First-principles data

Fe2CoPdNi4 (P4/mmm), (1,1) superlattice by MACE-MPA-0 (machine-learned potential) → average volume per atom 12 Å3/atom
Ca3SiO (Pm-3m) by AM05 → average volume per atom 20 Å3/atom [measured: Ca3SiO (Pnma): volume 20.98 Å³/atom (diffraction)]